- GaMgSe2Te2Tl (C2): AM05 volume 31 Å³ per atom
- Ta-Ir compound Ta3Ir5 (Amm2), P = 12 GPa: OFR2 calculated band gap 0.0 eV
- Ag2B2S3Se (P1): r²SCAN hole mass (harmonic mean over directions) 0.739 m_e, highest zone-centre vibration of the computed cell 786.0 cm⁻¹, energy of mixing from AgBS2 and AgBSe2 in the C2/c structure 2.580 meV/atom
- niobium vanadium boride NbV2B6 (P6/mmm): GGA-PBEsol formation energy -0.8 eV per atom
- calcium scandium nitride Ca2ScN3 (Immm): GGA-PBEsol (remark: without LO-TO splitting) highest zone-center phonon frequency 448 cm⁻¹
- titanium telluride Ti2Te3 (R-3m): PBEsol+SOC density of states within about 0.2 eV of the Fermi level 1.049 states/eV per atom, largest spin moment on one atom 0.700 μB, largest orbital moment on one atom, in size 0.009 μB
- Cu-Ag-In compound CuAgIn4 (P4/mmm): GGA-PBEsol (remark: without LO-TO splitting) highest zone-center phonon frequency 166 cm⁻¹
- rock-salt InTe, uniaxially strained by -2% along [111]: HSE volume 30 Å³ per atom [experiment: unstrained InTe (Fm-3m): volume 29.22 Å³/atom (diffraction)]
- lanthanum lutetium oxide LaLuO3 (P-6m2): PET-MAD-S 1.6 (machine-learned potential) bulk modulus 101 GPa
- TaMo2SiC4 (P3m1): SevenNet-l3i5 (machine-learned potential) (remark: doubtful: it relaxed to a cell whose proportions differ from the given one's by over 8%; without LO-TO splitting) highest zone-center phonon frequency 862 cm⁻¹
- cesium tin lead antimonide Cs4SnPb3Sb4 (P3m1): HSE calculated band gap 0.7 eV
- Nb5Ru (P4/mmm), +1.6% uniaxial strain along [100], other dimensions held: GGA-PBEsol (remark: without LO-TO splitting) highest zone-center phonon frequency 244 cm⁻¹